r²SCAN gives AuNa2AsS4 (Pmn2_1) a theoretical VBM–CBM gap of 1.22 eV.
r²SCAN gives Ni5LiP (P4/mmm) (+4.5% uniaxial strain along [110]) an average volume per atom of 11.2 A^3/atom.
optB88-vdW predicts that Ti2NbAl5 (I4/mmm) (remark: doubtful: it includes the strain energy of another functional's geometry) has a ΔHf of -0.39 eV/atom.
rev-vdW-DF2 gives HfCl4 (P2/c) (-1% biaxial strain in the (001) plane) an a-axis length of 6.225 Å, a b-axis lattice constant of 7.279 Å, a unit cell dimension c of 6.184 Å, a density of 3.996 g/cm^3, a ⟨dNN⟩ of 2.380 Å and a distance from chlorine to the closest atom in its first coordination shell of 2.312 Å. When HfCl4 (P2/c) is measured, a = 6.327, b = 7.377, c = 6.2 Å (diffraction, on the paper's own axes). When unstrained HfCl4 (P2/c) is measured, the density is 3.9 g/cm³.
r²SCAN predicts that NiVO4 (P2/c) (at 1.5 GPa) has an average volume per atom of 9.2 A^3/atom.
evGW@r²SCAN gives Al6PAs2Sb3 (P1) (on the lattice of Ga6PAs2Sb3) a theoretical VBM–CBM gap of 1.40 eV.
HSE predicts that Y2NiZnO6 (C2/m) has a theoretical minimum direct band gap of 2.843 eV and a harmonic average of the effective mass of holes over crystal directions of 0.853 m_e.
GGA-PBEsol gives WGe (P4/nmm) a DOS within ~0.2 eV of EF of 0.196 states/eV per atom, a Fermi-surface average of vF of 4.571 10⁵ m/s, a νH of 0.222, an isotropic aggregate VP of 5.439 km/s, a polycrystalline transverse sound velocity of 3.249 km/s and a Debye temperature derived from elastic moduli of 433.5 K.